Formula & Space group & Case & observed & Functional & Remark & Result \\
\hline
K2HCl & P4/mmm & - & - & PET-OMAD-S (machine-learned potential) & - & bulk modulus K 16 GPa \\
Rb$_2$PdC$_2$ & P$\bar{3}$m1, trigonal & - & - & PET-OMAD-S (machine-learned potential) & - & bulk modulus K 34 GPa \\
Heusler HfNi$_2$Al & Fm$\bar{3}$m, cubic & - & - & PBEsol & without LO-TO splitting & maximum zone-center phonon frequency (no LO-TO splitting) 287 cm^-1 \\
C & Fd$\bar{3}$m, cubic & at 12 gigapascals & C (Fd-3m) at ambient pressure: volume 5.67 Å³/atom (diffraction) & non-SCC DFTB (tight binding) & - & mean atomic volume 6 Å³ per atom \\
Ti$_2$Li & P6$_3$/mmc, hexagonal & - & - & LDA & - & N(E) within ~0.2 eV of E$_F$ 1.903 states/eV per atom; largest atomic spin magnetic moment 0.000 μ_B \\
AlB$_2$ & P6/mmm, hexagonal & - & - & r2SCAN & - & bulk resistivity at room temperature 4 μΩ cm \\
D022 TaAl$_3$ & I4/mmm, tetragonal & - & resistivity 141.9 μΩ cm & PBEsol & doubtful & phonon resistivity ρ$_{ph}$ perpendicular to c at T = 300 K 24.32 μΩ cm; phonon-induced electrical resistivity in the c direction at 300 K 22.43 μΩ cm; electron-phonon mass enhancement parameter λ 0.120; conduction-electron mean free path at 300 K 30.05 nm \\
orthorhombic SiS$_2$ & - & (100) biaxial strain, ε$_∥$ = +2.4%, ε$_⊥$ = 0 & - & LDA & - & strain energy per atom 6.891 meV/atom; average of the two in-plane principal stresses (tension taken as positive) 1.962 GPa \\